Calculated properties

We ran PBE on K3PS2Se2 (Fmm2) and found that its directionally averaged hole effective mass (harmonic mean) is 1.304 mₑ, its GH is 7.35 GPa and its E_VRH is 19.06 GPa. We ran PBE+U on SrLa2NiO5 (I4/mcm) and found that its heat of formation is -3.01 eV per atom. When LaLuNb2O8 (I-4) is calculated with PBE, the density ρ is 6.537 g/cm³, the ⟨dNN⟩ is 1.961 Å, the cell length a is 5.302 Å, the cell length c is 11.34 Å and the average distance from the Lu site to its 8 nearest neighbors is 2.380 Å. We ran r2SCAN+rVV10 on LaCrGe3 (P6_3/mmc) ((0001) in-plane biaxial strain of -2%) (remark: doubtful) and found that its average volume per atom is 18.7 Å³ per atom. When unstrained LaCrGe3 (P63/mmc) is measured, the volume is 19.20 Å³/atom (295 K, diffraction). When LaYTi2O6 (P4/mmm) is calculated with r²SCAN, the DOS near EF (about ±0.2 eV) is 0.416 states/eV per atom. When Pd3Ni4 (R-3m) (FM) is calculated with LDA, the calculated energy gap is 0.00 eV. When MgCoO2 (P3m1) is calculated with r²SCAN (remark: not the ground state), the net spin moment is 0.75 Bohr magnetons per atom. When PbZn4S5 (R3m) is calculated with PBEsol, the directionally averaged hole effective mass (harmonic mean) is 0.546 mₑ. We ran HSE06 on CoNi2WO6 (R3) and found that its maximum atom-resolved spin moment is 2.669 Bohr magnetons. When WC-type niobium nitride is calculated with revPBE, the DOS near EF (about ±0.2 eV) is 0.112 states/eV per atom and the energy relative to wurtzite is -375.8 meV/atom. When fluorite titanium dioxide is calculated with GW (G0W0 from PBE), the calculated energy gap is 2.23 eV. In experiments on TiO2 (phase not stated), the band gap is 3.3 eV. We ran rev-vdW-DF2 on MoTiS2Se2 (P3m1) and found that its density ρ is 5.188 g/cm³, its ⟨dNN⟩ is 2.461 Å, its cell length a is 3.341 Å, its cell length c is 12.12 Å and its average distance from the Mo site to its 6 nearest neighbors is 2.504 Å. When W2In2BC (Amm2) is calculated with PBEsol, the average volume per atom is 14.5 Å³ per atom. When wurtzite indium antimonide ((11-20) in-plane biaxial strain of +3.6%) is calculated with rSCAN, the average volume per atom is 37.1 Å³ per atom. Experiment gives unstrained InSb (F-43m) a volume of 33.98 Å³/atom (diffraction). When InGa2AlSb4 (R3m) is calculated with MACE-MPA-0 (machine-learned potential), the bulk modulus K is 47 GPa. When HfSTe (R3m) is calculated with PET-OMAD-S (machine-learned potential), the heat of formation is -1.08 eV per atom. We ran SevenNet-0 (machine-learned potential) on SiP2O7 (P63/m) (+1.5% biaxial strain in the (0001) plane) and found that its lowest zone-centre optic mode frequency (negative when imaginary) is 86.43 cm⁻¹. We ran LDA on PbSnO2 (P4mm) ((001) in-plane biaxial strain of +2.4%) (remark: without LO-TO splitting) and found that its ω_max(Γ) is 416 cm⁻¹. We ran RPBE on Ag2NiSn (Pmm2) and found that its heat of formation is 0.11 eV per atom. When Sr2ZrSnO6 (C2/m) (-0.75% biaxial strain in the (001) plane) is calculated with rigid-ion Morse (force field), the strain-induced change in total energy is 1.342 meV/atom and the mean in-plane stress σ∥ (positive = tensile) is -2.101 GPa. We ran GFN1-xTB (tight binding) on ordered In0.25Ga0.75As (Amm2) and found that its average volume per atom is 24.3 Å³ per atom. We ran PBE on GeHfO4 (Cmmm) and found that its directionally averaged hole effective mass (harmonic mean) is 1.668 mₑ. We ran PBEsol on CrMn3Zn4 (P4/mmm) (remark: not the ground state; doubtful) and found that its DOS near EF (about ±0.2 eV) is 0.490 states/eV per atom and its spin polarisation near the Fermi level is -29.54 %. When CsCuO2 (Cmcm) (+0.75% biaxial strain in the (001) plane) is calculated with PBEsol (remark: doubtful), the static εr is 7.4.